ferroelectric LiNbO3 (R3c) / r2SCAN+rVV10 / net spin moment 0.00 μB per atom
Fe2O2(TeO3) (P21/c) / r2SCAN+U / mean atomic volume 12.6 Å³/atom
NaAuPb2 (Cmcm) / r2SCAN / mean atomic volume 27.1 Å³/atom
ZnSO4 (F-43m), (110) surface / r2SCAN / surface energy σ 0.31 J/m²
orthorhombic Ba24O40RuV7 (Imm2) / r2SCAN (remark: the magnetic order is undecided) / maximum on-site magnetic moment 0.69 μB / magnetisation μ0M 0.05 T / magnitude of the spin polarisation P at the Fermi energy 99 % / energy gain of the FM state over the most stable alternative spin configuration 0.0 meV per magnetic atom
cadmium dolomite (Mg0.5Cd0.5CO3) / r2SCAN+rVV10 / net spin moment 0.00 μB per atom
rhombohedral In2MgN2 (R-3m) / HSE06 / net spin moment 0.00 μB per atom
triclinic K2Mo6O24SrTh2 (P-1) / HSE06 / mean atomic volume 14.3 Å³/atom [experimental value: volume = 14.57 Å³/atom (293 K, diffraction)]
8H-zinc monosulfide / r2SCAN+rVV10 / mean atomic volume 19.4 Å³/atom [experimental value: volume = 19.71 Å³/atom (8-layer polytype, diffraction)]
orthorhombic AgK2S4V (Fddd) / r2SCAN+rVV10 / formation enthalpy -1.11 eV/atom
orthorhombic thorium digermanide (Cmmm), (111) facet / r2SCAN / surface energy σ 1.05 J/m²
orthorhombic N2TaZr3 (Cmcm), (110) facet / r2SCAN / electron work function 4.01 eV